{"formula": "C15 Pt2La", "sg": "Fd-3m, cubic", "xc": "PET-MAD-S 1.6 (machine-learned potential)", "atomic volume [Å³ per atom]": 20.0, "expt.": "volume 19.63 Å³/atom (diffraction)"}
{"formula": "NiCu3", "sg": "P-6m2, hexagonal", "xc": "GGA-PBE", "atomic volume [Å³ per atom]": 11.6}
{"formula": "ordered Hf0.5Ti1.5AlC", "sg": "P3m1, trigonal", "xc": "GGA-PBEsol", "atomic volume [Å³ per atom]": 14.3}
{"formula": "NbW3", "sg": "P4/mmm, tetragonal", "xc": "vdW-DF2", "atomic volume [Å³ per atom]": 17.4}
{"formula": "LiSbTe2", "sg": "R-3m, rhombohedral", "xc": "GGA-PBEsol", "atomic volume [Å³ per atom]": 27.4}
{"formula": "ordered Ge0.25Si0.75", "sg": "P-4m2, tetragonal", "case": "biaxially strained by -1.6% in the (001) plane", "xc": "r²SCAN", "atomic volume [Å³ per atom]": 20.3}
{"formula": "body-centered cubic rhenium", "xc": "r²SCAN", "atomic volume [Å³ per atom]": 14.8, "expt.": "Re (P63/mmc): volume 14.71 Å³/atom (diffraction)"}
{"formula": "ZrTa2C3", "sg": "P-3m1, trigonal", "xc": "GGA-PBE", "atomic volume [Å³ per atom]": 11.6}
{"formula": "Li2CuSb", "sg": "F-43m", "xc": "LDA", "atomic volume [Å³ per atom]": 14.9}
{"formula": "GaBP2", "sg": "R3m", "case": "+2% biaxial strain in the (0001) plane", "xc": "PBE+D3(BJ)", "atomic volume [Å³ per atom]": 16.1}
{"formula": "NaTl-type LiZn", "sg": "Fd-3m", "xc": "GGA-PBEsol", "atomic volume [Å³ per atom]": 13.9, "expt.": "volume 15.14 Å³/atom (diffraction)"}
{"formula": "PdAuSnSb", "sg": "P3m1, trigonal", "xc": "PW91", "atomic volume [Å³ per atom]": 22.5}
{"formula": "zincblende zinc sulfide", "sg": "F-43m, cubic", "xc": "GGA-PBE", "atomic volume [Å³ per atom]": 20.1, "expt.": "volume 19.78 Å³/atom (diffraction)"}
{"formula": "ZrPdSn", "sg": "F-43m, cubic", "xc": "PET-MAD-S 1.6+D3(BJ) (machine-learned potential)", "atomic volume [Å³ per atom]": 21.1, "expt.": "volume 21.05 Å³/atom (diffraction)"}
{"formula": "Nb2TaC3", "sg": "P-3m1", "xc": "PET-OMAD-S (machine-learned potential)", "atomic volume [Å³ per atom]": 11.0}
{"formula": "hexagonal WC", "sg": "P-6m2", "case": "+1% biaxial strain in the (0001) plane", "xc": "GGA-PBE", "atomic volume [Å³ per atom]": 10.7, "expt.": "unstrained WC (P-6m2): volume 10.32 Å³/atom (diffraction)"}
{"formula": "hexagonal lanthanum oxysulfide", "case": "biaxially strained by +1.5% in the (0001) plane", "xc": "PET-OMAD-S+D3(BJ) (machine-learned potential)", "atomic volume [Å³ per atom]": 19.4, "expt.": "unstrained La2O2S (P-3m1): volume 19.70 Å³/atom (diffraction)"}
{"formula": "rutile GeO2", "sg": "P42/mnm", "xc": "r²SCAN", "atomic volume [Å³ per atom]": 9.3, "expt.": "volume 9.26 Å³/atom (diffraction)"}
{"formula": "CaAl2Si2-type BaCd2As2", "xc": "GGA-PBEsol", "atomic volume [Å³ per atom]": 26.7}
{"formula": "Nb2AlC MAX phase", "sg": "P63/mmc", "case": "at 4 GPa", "xc": "GGA-PBE", "atomic volume [Å³ per atom]": 14.3}
{"formula": "β-cristobalite silica", "sg": "I-42d, tetragonal", "case": "biaxially strained by +2.25% in the (001) plane", "xc": "non-SCC DFTB (tight binding)", "atomic volume [Å³ per atom]": 14.6, "expt.": "unstrained SiO2 (P3221): volume 12.58 Å³/atom (298 K, diffraction)"}
{"formula": "ordered Sc0.5Al0.5N", "sg": "R3m, rhombohedral", "xc": "GGA-PBE", "atomic volume [Å³ per atom]": 12.6}
{"formula": "Zn3HgTe4", "sg": "P-43m", "xc": "GGA-PBE", "atomic volume [Å³ per atom]": 31.2}
{"formula": "AlB2-type magnesium diboride", "case": "at 10 GPa", "xc": "LDA", "atomic volume [Å³ per atom]": 8.7, "expt.": "MgB2 (P6/mmm) at ambient pressure: volume 9.68 Å³/atom (diffraction)"}
{"formula": "zincblende boron phosphide", "sg": "F-43m, cubic", "case": "uniaxially strained by +0.5% along [111]", "xc": "GGA-PBEsol", "atomic volume [Å³ per atom]": 11.6, "expt.": "unstrained BP (F-43m): volume 11.68 Å³/atom (diffraction)"}
{"formula": "NiPtCu2", "sg": "I4/mmm, tetragonal", "xc": "r²SCAN", "atomic volume [Å³ per atom]": 12.2}
{"formula": "In2Cu", "sg": "P-3m1, trigonal", "xc": "WC", "atomic volume [Å³ per atom]": 20.3}
{"formula": "cubic potassium calcium fluoride", "xc": "GGA-PBEsol", "atomic volume [Å³ per atom]": 17.2}
{"formula": "ferroelectric lithium tantalate", "sg": "R3c, rhombohedral", "xc": "GGA-PBEsol", "atomic volume [Å³ per atom]": 10.5, "expt.": "volume 10.56 Å³/atom (diffraction)"}
{"formula": "IrCuGa2", "sg": "P4/mmm", "xc": "optB88-vdW", "remark": "doubtful: it relaxed to a cell whose proportions differ from the given one's by over 8%", "atomic volume [Å³ per atom]": 14.2}
{"formula": "A15 Nb3Sn", "sg": "Pm-3n", "xc": "r2SCAN+SOC", "atomic volume [Å³ per atom]": 18.7, "expt.": "volume 18.33 Å³/atom (diffraction)"}
{"formula": "BeZnSeTe", "sg": "R3m", "case": "-1% biaxial strain in the (0001) plane", "xc": "LDA", "atomic volume [Å³ per atom]": 21.1}